B2 PtSc (space group Pm3̄m) by GGA-PBEsol -> formation energy from the elements -1.21 eV/atom; vs observed: formation enthalpy -209.6 kJ/mol
tetragonal YSbSe (space group P4/nmm) by r²SCAN -> formation energy from the elements -1.53 eV/atom
MgPt2ZnH (space group P4/mmm) by GGA-PBE -> formation energy from the elements -0.52 eV/atom
tetragonal YAsS (space group P4/nmm) by r²SCAN -> formation energy from the elements -1.78 eV/atom